Simulation summary

SrPbNb2O6 in P4/mmm was studied in MACE-MPA-0 (machine-learned potential) (remark: without LO-TO splitting), where its highest zone-center phonon frequency equals 535 cm⁻¹.

Within GFN1-xTB (tight binding), In2PAs in P-4m2 (+2% biaxial strain in the (110) plane) (remark: without LO-TO splitting) is found to have a highest zone-center phonon frequency of 321 cm⁻¹.

Within DFT-PBE, zincblende GaN (-1.2% biaxial strain in the (110) plane) (remark: without LO-TO splitting) is found to have a highest zone-center phonon frequency of 534 cm⁻¹. Measurements on unstrained GaN (F-43m) find a highest zone-centre phonon of 552 cm⁻¹.

Within DFT-PBE, AlGa5N6 in No. 156 (-3.6% biaxial strain in the (10-10) plane) (remark: without LO-TO splitting) is found to have a highest zone-center phonon frequency of 805 cm⁻¹.

ordered Hg0.625Zn0.375S0.5Se0.5 in No. 8 was studied in PET-MAD-S 1.6 (machine-learned potential) (remark: without LO-TO splitting), where its highest zone-center phonon frequency equals 294 cm⁻¹.

Within SevenNet-l3i5 (machine-learned potential), ordered InP0.75As0.25 in No. 115 (remark: without LO-TO splitting) is found to have a highest zone-center phonon frequency of 329 cm⁻¹.

Within DFT-PBEsol, CuCsO2 in No. 63 (remark: without LO-TO splitting) is found to have a highest zone-center phonon frequency of 657 cm⁻¹.

ordered Mg0.5Hg0.5Se0.75Te0.25 in No. 156 was studied in PET-MAD-S 1.6 (machine-learned potential) (remark: without LO-TO splitting), where its highest zone-center phonon frequency equals 309 cm⁻¹.